DFT results

According to DFT-PBE, CdZnSSe [No. 156] has a volume of 25 Å³ per atom.
According to PET-OMAD-S (machine-learned potential), Al3PAs2 [No. 44] has a volume of 22 Å³ per atom.
According to PBE+U, Sr2CrAsO6 [No. 225] has a volume of 12 Å³ per atom.
At the DFT-PBEsol level, Ag3Ga4 [No. 139] shows a volume of 17 Å³ per atom.
According to DFT (LDA), Ga6P2As3Sb [No. 156] has a volume of 18 Å³ per atom.
According to DFT-PBE, CuMo [No. 123] has a volume of 14 Å³ per atom.
According to GFN1-xTB (tight binding), Ga5AlSbAs5 [No. 6] has a volume of 24 Å³ per atom.
At the DFT-PBEsol level, AlBNAs [No. 25] shows a volume of 12 Å³ per atom.
According to DFT-r2SCAN, VSi2 [No. 139] has a volume of 13 Å³ per atom. As measured, VSi2 (P6422) has a volume of 12.82 Å³/atom (diffraction).
At the SevenNet-0 (machine-learned potential) level, Tl2ClBr [No. 123] shows a volume of 37 Å³ per atom.
At the PET-MAD-S 1.6 (machine-learned potential) level, NaLiNb2O6 [R3] (+1.2% biaxial strain in the (0001) plane) shows a volume of 12 Å³ per atom.
According to DFT-PBE, Ag3Bi2PS6 [No. 164] has a volume of 21 Å³ per atom.
According to optB88-vdW, PbZnS2 [No. 160] has a volume of 27 Å³ per atom.
At the DFT-r2SCAN level, Mg4SeTe3 [P-4m2] shows a volume of 32 Å³ per atom.
At the Stillinger-Weber (force field) level, Cd2SSe [No. 156] (uniaxial [0001] strain of +1%) shows a volume of 26 Å³ per atom.
According to SevenNet-0 (machine-learned potential), Y3Ir2Ga2Sb2 [No. 12] (uniaxial [001] strain of +1.5%) has a volume of 22 Å³ per atom.
According to PET-OMat-S (machine-learned potential), MnSn2 [I4/mcm] (-2.25% biaxial strain in the (100) plane) has a volume of 19 Å³ per atom. Measurements on unstrained MnSn2 (I4/mcm) find a volume of 20.13 Å³/atom (diffraction).
At the DFT (LDA) level, NiZnTe2 [No. 160] shows a volume of 24 Å³ per atom.
At the MACE-MPA-0 (machine-learned potential) level, SrCaHf2O6 [No. 123] shows a volume of 14 Å³ per atom.
At the DFT-PBEsol level, Y2CuS4 [No. 139] shows a volume of 19 Å³ per atom.
According to DFT-PBE, SiGeO4 [No. 14] (under biaxial strain of +1.5% in the (001) plane) has a volume of 9 Å³ per atom.
At the rigid-ion Morse (force field) level, SrCaTi2O6 [No. 121] shows a volume of 12 Å³ per atom.
At the PET-OMAD-S (machine-learned potential) level, In3Al3N5P [No. 156] (under biaxial strain of +2.4% in the (0001) plane) shows a volume of 14 Å³ per atom.
According to GFN1-xTB (tight binding), InGaN2 [No. 8] (uniaxial [100] strain of +3%) has a volume of 15 Å³ per atom.
According to DFT-r2SCAN, ZrS [No. 129] has a volume of 18 Å³ per atom. Measurements on ZrS (P4/nmm) find a volume of 19.88 Å³/atom (diffraction).
According to PET-OMat-S (machine-learned potential), Mn3Fe2RuAs3 [Amm2] has a volume of 14 Å³ per atom.
According to PET-OMat-S (machine-learned potential), WReO6 [No. 123] (P = 12 GPa) has a volume of 13 Å³ per atom.
At the PET-MAD-S 1.6 (machine-learned potential) level, ReMoO6 [No. 65] (under biaxial strain of +1.5% in the (100) plane) shows a volume of 15 Å³ per atom.
According to DFT-PBEsol, AlB2-type MoB2 has a volume of 9 Å³ per atom. In experiments on it, the volume is 8.27 Å³/atom (diffraction).
According to DFT-r2SCAN, Ni3Sn2Sb2 [C2/m] has a volume of 18 Å³ per atom.
At the PET-OMat-S+D3(BJ) (machine-learned potential) level, W2Mo2S5Se3 [No. 6] (uniaxial [100] strain of +2.4%) shows a volume of 19 Å³ per atom.
At the DFT-PBEsol level, CuAlO2 [No. 160] (P = 1.5 GPa) shows a volume of 11 Å³ per atom. Experiment gives CuAlO2 (R-3m) at ambient pressure a volume of 10.04 Å³/atom (diffraction).